Simulation summary

strontium zinc oxide in Cmcm | r2SCAN | a-axis length 3.346 Å | unit cell dimension b 11.39 Å | c 5.782 Å | ρ_calc 5.576 g/cc | average distance from each atom to its closest neighbor 2.119 Å | mean interatomic distance between zinc and its 4 nearest neighbouring atoms 1.970 Å
ordered Ga0.5Al0.5N in Cm, +0.75% uniaxial strain along [100] | r2SCAN | a-axis length 11.63 Å | unit cell dimension b 3.140 Å | c 5.445 Å | ρ_calc 4.737 g/cc | average distance from each atom to its closest neighbor 1.904 Å | shortest N–neighbor distance in the first coordination shell 1.887 Å
InB3Sb2As2 in Amm2 | r2SCAN | a-axis length 3.652 Å | unit cell dimension b 7.764 Å | c 11.00 Å | ρ_calc 5.758 g/cc | average distance from each atom to its closest neighbor 2.243 Å
intermetallic Pd2Tl3 in P-3m1 | r2SCAN | a-axis length 4.766 Å | c 5.651 Å | ρ_calc 12.34 g/cc | average distance from each atom to its closest neighbor 2.820 Å | shortest Pd–neighbor distance in the first coordination shell 2.811 Å | first-shell Pd bond distance (max.) 3.159 Å
tungsten indium gallium oxide W2InGaO8 in Imm2, at 3 GPa | r2SCAN | a-axis length 6.558 Å | unit cell dimension b 6.563 Å | c 6.231 Å | ρ_calc 8.424 g/cc | average distance from each atom to its closest neighbor 1.954 Å | shortest O–neighbor distance in the first coordination shell 1.906 Å
Al7P4As3 in R3m | r2SCAN | a-axis length 3.934 Å | c 67.45 Å | ρ_calc 2.962 g/cc | average distance from each atom to its closest neighbor 2.390 Å
In2Ga2PAs3 in P3m1, at 6 GPa | HSE06 | a-axis length 4.005 Å | c 13.32 Å | ρ_calc 5.606 g/cc | average distance from each atom to its closest neighbor 2.433 Å | shortest As–neighbor distance in the first coordination shell 2.398 Å | first-shell As bond distance (max.) 2.572 Å
Sr2RuGa in R3m, +0.75% biaxial strain in the (0001) plane | r2SCAN | a-axis length 4.304 Å | c 24.91 Å | ρ_calc 4.313 g/cc | average distance from each atom to its closest neighbor 2.868 Å | shortest Ru–neighbor distance in the first coordination shell 2.485 Å | first-shell Ru bond distance (max.) 2.485 Å
h-boron nitride, +2.4% biaxial strain in the (0001) plane | r2SCAN+rVV10 | a-axis length 2.562 Å | c 6.453 Å | ρ_calc 2.246 g/cc | average distance from each atom to its closest neighbor 1.479 Å | shortest N–neighbor distance in the first coordination shell 1.479 Å | first-shell N bond distance (max.) 1.479 Å [lab value: unstrained BN (h-BN, P63/mmc): a = 2.504, c = 6.66 Å (298 K, X-ray structural analysis); unstrained BN (hexagonal (h-BN), P63/mmc): density = 2.18 g/cm³]
cesium nitrite in Cm | r2SCAN (remark: doubtful: two programs disagree under PBEsol) | a-axis length 7.529 Å
ordered Mg0.75Zn0.25O in Imm2, at 4 GPa | r2SCAN | a-axis length 3.447 Å | unit cell dimension b 8.387 Å | c 5.954 Å | ρ_calc 3.903 g/cc | average distance from each atom to its closest neighbor 1.985 Å | shortest Zn–neighbor distance in the first coordination shell 1.983 Å
β-cristobalite SiO2 in I-42d, +1.5% biaxial strain in the (110) plane | HSE06 | a-axis length 5.047 Å | c 7.437 Å | ρ_calc 2.107 g/cc | average distance from each atom to its closest neighbor 1.611 Å | shortest O–neighbor distance in the first coordination shell 1.611 Å | first-shell O bond distance (max.) 1.611 Å [lab value: unstrained SiO2 (amorphous, fused quartz glass): density = 2.2 g/cm³ (293 K); unstrained SiO2 (β-cristobalite, I-42d): a = 5.07, c = 7.17 Å]
potassium calcium chloride K2CaCl4 in C2/m, -1% biaxial strain in the (010) plane | r2SCAN | a-axis length 13.22 Å | unit cell dimension b 4.098 Å | c 8.409 Å | ρ_calc 2.171 g/cc | average distance from each atom to its closest neighbor 2.839 Å | shortest K–neighbor distance in the first coordination shell 3.153 Å
1T-SiTe2 in P-3m1 | r2SCAN+rVV10 | a-axis length 3.784 Å | c 6.762 Å | ρ_calc 5.610 g/cc | average distance from each atom to its closest neighbor 2.714 Å | shortest Si–neighbor distance in the first coordination shell 2.714 Å | first-shell Si bond distance (max.) 2.714 Å [lab value: SiTe2 (phase not stated): density = 4.39 g/cm³]
Y3RuNi2 in P4/mmm | r2SCAN | a-axis length 3.378 Å | c 10.13 Å | ρ_calc 6.966 g/cc | average distance from each atom to its closest neighbor 2.914 Å
WMoSi2C4 in P3m1, +1% uniaxial strain along [0001] | r2SCAN | a-axis length 3.092 Å | c 11.14 Å | ρ_calc 6.909 g/cc | average distance from each atom to its closest neighbor 1.927 Å | shortest C–neighbor distance in the first coordination shell 1.885 Å | first-shell C bond distance (max.) 2.130 Å
ordered In0.5Al0.5Sb in P3m1, +4.5% biaxial strain in the (11-20) plane | r2SCAN | a-axis length 4.614 Å | c 7.735 Å | ρ_calc 4.649 g/cc | average distance from each atom to its closest neighbor 2.777 Å | shortest Sb–neighbor distance in the first coordination shell 2.752 Å | first-shell Sb bond distance (max.) 2.943 Å
intermetallic Ca2PdNiZn in Imm2, -1.5% biaxial strain in the (001) plane | r2SCAN | a-axis length 4.120 Å | unit cell dimension b 8.610 Å | c 5.574 Å | ρ_calc 5.218 g/cc | average distance from each atom to its closest neighbor 2.669 Å | shortest Pd–neighbor distance in the first coordination shell 2.596 Å
bridgmanite (magnesium metasilicate) in Pnma | r2SCAN | a-axis length 4.933 Å | unit cell dimension b 6.899 Å | c 4.774 Å | ρ_calc 4.104 g/cc | average distance from each atom to its closest neighbor 1.834 Å [lab value: a = 4.944, b = 6.915, c = 4.79 Å (single crystal, 297 K, single-crystal X-ray diffraction, on the paper's own axes), density = 4.1 g/cm³ (perovskite, 298 K, magnesium end-member)]
orthorhombic yttrium indium oxide, -0.8% biaxial strain in the (010) plane | r2SCAN | a-axis length 5.761 Å | unit cell dimension b 8.211 Å | c 5.440 Å | ρ_calc 6.497 g/cc | average distance from each atom to its closest neighbor 2.160 Å | shortest In–neighbor distance in the first coordination shell 2.121 Å
ordered Cd0.4Hg0.6Te in R3m, -2% biaxial strain in the (0001) plane | r2SCAN | a-axis length 4.554 Å | c 57.72 Å | ρ_calc 7.037 g/cc | average distance from each atom to its closest neighbor 2.819 Å | shortest Te–neighbor distance in the first coordination shell 2.814 Å | first-shell Te bond distance (max.) 2.837 Å
tetragonal barium peroxide | r2SCAN | a-axis length 3.810 Å | c 6.857 Å | ρ_calc 5.648 g/cc | average distance from each atom to its closest neighbor 1.883 Å | shortest O–neighbor distance in the first coordination shell 1.480 Å | first-shell O bond distance (max.) 1.480 Å [lab value: a = 3.811, c = 6.822 Å (diffraction), density = 5.43 g/cm³ (tetragonal)]
ordered Sn0.875Si0.125 in R3m, +1.5% biaxial strain in the (11-20) plane | r2SCAN | a-axis length 4.589 Å | c 45.28 Å | ρ_calc 5.247 g/cc | average distance from each atom to its closest neighbor 2.764 Å | shortest Si–neighbor distance in the first coordination shell 2.633 Å | first-shell Si bond distance (max.) 2.768 Å
MoWOF8 in Cm | r2SCAN+rVV10 (remark: doubtful: two programs disagree under rVV10) | a-axis length 5.750 Å | angle between the a and c axes of the conventional cell 91.39 deg